{"compound": "TiO2", "space_group": "P6222", "method": "r²SCAN", "remark": "without LO-TO splitting", "highest-frequency Γ mode without LO–TO splitting [cm^-1]": 990, "experimental value": "TiO2 (rutile, P42/mnm): highest zone-centre phonon = 826 cm⁻¹ (Raman-active B2g mode)"}
{"compound": "ordered In0.5Ga0.5P0.5As0.5", "space_group": "No. 160", "system": "+1% biaxial strain in the (0001) plane", "method": "GGA-PBE", "remark": "without LO-TO splitting", "highest-frequency Γ mode without LO–TO splitting [cm^-1]": 321}
{"compound": "wurtzite CdSe", "space_group": "No. 186", "system": "-0.8% biaxial strain in the (0001) plane", "method": "GGA-PBEsol", "remark": "without LO-TO splitting", "highest-frequency Γ mode without LO–TO splitting [cm^-1]": 186}
{"compound": "4H-SiC", "method": "revPBE", "remark": "without LO-TO splitting", "highest-frequency Γ mode without LO–TO splitting [cm^-1]": 902, "experimental value": "SiC (3C (zinc blende), F-43m): highest zone-centre phonon = 797.5 cm⁻¹ (292 K, FTIR reflectance)"}
{"compound": "FeNbO4", "space_group": "No. 65", "method": "PET-OMat-S (machine-learned potential)", "remark": "not the ground state; without LO-TO splitting", "highest-frequency Γ mode without LO–TO splitting [cm^-1]": 769, "experimental value": "FeNbO4 (monoclinic, ordered wolframite type, P2/c): highest zone-centre phonon = 818 cm⁻¹ (powder, Raman)"}
{"compound": "Al4PAsSb2", "space_group": "I-4", "method": "LDA", "remark": "without LO-TO splitting", "highest-frequency Γ mode without LO–TO splitting [cm^-1]": 403}
{"compound": "antiperovskite Cr3GaN", "space_group": "Pm-3m", "method": "GGA-PBEsol", "remark": "without LO-TO splitting", "highest-frequency Γ mode without LO–TO splitting [cm^-1]": 685}
{"compound": "Mg2HgSeTe2", "space_group": "No. 119", "system": "+3.6% biaxial strain in the (001) plane", "method": "GGA-PBE", "remark": "without LO-TO splitting", "highest-frequency Γ mode without LO–TO splitting [cm^-1]": 252}
{"compound": "AgPdNi2Si4", "space_group": "Pm", "method": "SevenNet-0 (machine-learned potential)", "remark": "doubtful: it relaxed to a cell whose proportions differ from the given one's by over 8%; without LO-TO splitting", "highest-frequency Γ mode without LO–TO splitting [cm^-1]": 368}
{"compound": "Pb4CdSe3Te2", "space_group": "Cm", "method": "GGA-PBE", "remark": "without LO-TO splitting", "highest-frequency Γ mode without LO–TO splitting [cm^-1]": 136}
{"compound": "WTiO4", "space_group": "No. 187", "method": "PBE+D3(BJ)", "remark": "without LO-TO splitting", "highest-frequency Γ mode without LO–TO splitting [cm^-1]": 727}
{"compound": "Al3P2As", "space_group": "No. 44", "system": "+1% uniaxial strain along [001]", "method": "GGA-PBEsol", "remark": "without LO-TO splitting", "highest-frequency Γ mode without LO–TO splitting [cm^-1]": 429}
{"compound": "Pd2GeBi", "space_group": "No. 8", "method": "PET-MAD-S 1.6 (machine-learned potential)", "remark": "without LO-TO splitting", "highest-frequency Γ mode without LO–TO splitting [cm^-1]": 194}
{"compound": "CaHgGeSe3", "space_group": "No. 174", "method": "GGA-PBE", "remark": "without LO-TO splitting", "highest-frequency Γ mode without LO–TO splitting [cm^-1]": 297}
{"compound": "ε-InSe", "method": "PET-OMAD-S+D3(BJ) (machine-learned potential)", "remark": "without LO-TO splitting", "highest-frequency Γ mode without LO–TO splitting [cm^-1]": 229, "experimental value": "highest zone-centre phonon = 226 cm⁻¹ (Raman scattering)"}
{"compound": "wurtzite AlSb", "space_group": "No. 186", "system": "-2.25% biaxial strain in the (10-10) plane", "method": "r²SCAN", "remark": "without LO-TO splitting", "highest-frequency Γ mode without LO–TO splitting [cm^-1]": 341, "experimental value": "unstrained AlSb (F-43m): highest zone-centre phonon = 319 cm⁻¹ (infrared reststrahlen reflectivity)"}
{"compound": "δ-TiCu", "method": "vdW-DF-cx", "remark": "without LO-TO splitting", "highest-frequency Γ mode without LO–TO splitting [cm^-1]": 248}
{"compound": "ordered In0.375Al0.625P", "space_group": "No. 8", "method": "GFN1-xTB (tight binding)", "remark": "without LO-TO splitting", "highest-frequency Γ mode without LO–TO splitting [cm^-1]": 405}
{"compound": "ordered In0.75Ga0.25Te0.5Se0.5", "space_group": "No. 156", "method": "PET-OMAD-S+D3(BJ) (machine-learned potential)", "remark": "without LO-TO splitting", "highest-frequency Γ mode without LO–TO splitting [cm^-1]": 253}
{"compound": "Al4NPAs2", "space_group": "No. 160", "method": "PET-OMat-S (machine-learned potential)", "remark": "without LO-TO splitting", "highest-frequency Γ mode without LO–TO splitting [cm^-1]": 666}
{"compound": "rock salt TiN", "space_group": "No. 225", "method": "GGA-PBE", "remark": "without LO-TO splitting", "highest-frequency Γ mode without LO–TO splitting [cm^-1]": 504}
{"compound": "Cd3In2SiO8", "space_group": "No. 8", "method": "SevenNet-0 (machine-learned potential)", "remark": "without LO-TO splitting", "highest-frequency Γ mode without LO–TO splitting [cm^-1]": 702}
{"compound": "ZnO", "space_group": "P42/mnm", "method": "vdW-DF2", "remark": "without LO-TO splitting", "highest-frequency Γ mode without LO–TO splitting [cm^-1]": 541, "experimental value": "ZnO (P63mc): highest zone-centre phonon = 552 cm⁻¹ (the silent B1 mode, at 10 K, by inelastic neutron scattering, on a single crystal)"}
{"compound": "MgZnO2", "space_group": "Pmn21", "method": "PET-MAD-S 1.6 (machine-learned potential)", "remark": "without LO-TO splitting", "highest-frequency Γ mode without LO–TO splitting [cm^-1]": 627}
{"compound": "ZrO2", "space_group": "P42/nmc", "system": "+0.5% uniaxial strain along [110]", "method": "GGA-PBE", "remark": "without LO-TO splitting", "highest-frequency Γ mode without LO–TO splitting [cm^-1]": 616, "experimental value": "unstrained ZrO2 (tetragonal, P42/nmc): highest zone-centre phonon = 648 cm⁻¹ (powder, Raman spectroscopy)"}
{"compound": "ThIr2Si2", "space_group": "No. 129", "system": "+1.5% biaxial strain in the (001) plane", "method": "GGA-PBEsol", "remark": "without LO-TO splitting", "highest-frequency Γ mode without LO–TO splitting [cm^-1]": 441}
{"compound": "rock salt CaS", "method": "GGA-PBE", "remark": "without LO-TO splitting", "highest-frequency Γ mode without LO–TO splitting [cm^-1]": 216, "experimental value": "highest zone-centre phonon = 229 cm⁻¹ (single crystal, infrared reflection)"}
{"compound": "SrAg2Si2", "space_group": "No. 139", "system": "+1% biaxial strain in the (001) plane", "method": "PET-MAD-S 1.6 (machine-learned potential)", "remark": "without LO-TO splitting", "highest-frequency Γ mode without LO–TO splitting [cm^-1]": 406}
{"compound": "Li2TaAsO6", "space_group": "No. 83", "method": "PET-OMat-S (machine-learned potential)", "remark": "without LO-TO splitting", "highest-frequency Γ mode without LO–TO splitting [cm^-1]": 853}
{"compound": "VTaNbC3", "space_group": "No. 156", "method": "SevenNet-l3i5 (machine-learned potential)", "remark": "without LO-TO splitting", "highest-frequency Γ mode without LO–TO splitting [cm^-1]": 653}
{"compound": "wurtzite InSb", "space_group": "No. 186", "system": "+2% biaxial strain in the (0001) plane, other dimensions held", "method": "AM05", "remark": "without LO-TO splitting", "highest-frequency Γ mode without LO–TO splitting [cm^-1]": 167, "experimental value": "unstrained InSb (zinc blende, F-43m): highest zone-centre phonon = 180 cm⁻¹ (Raman spectroscopy)"}
{"compound": "SnO2", "space_group": "No. 60", "system": "on the lattice of TiO2", "method": "GGA-PBE", "remark": "without LO-TO splitting", "highest-frequency Γ mode without LO–TO splitting [cm^-1]": 852, "experimental value": "unstrained SnO2 (rutile, P42/mnm): highest zone-centre phonon = 782 cm⁻¹ (single crystal, B2g)"}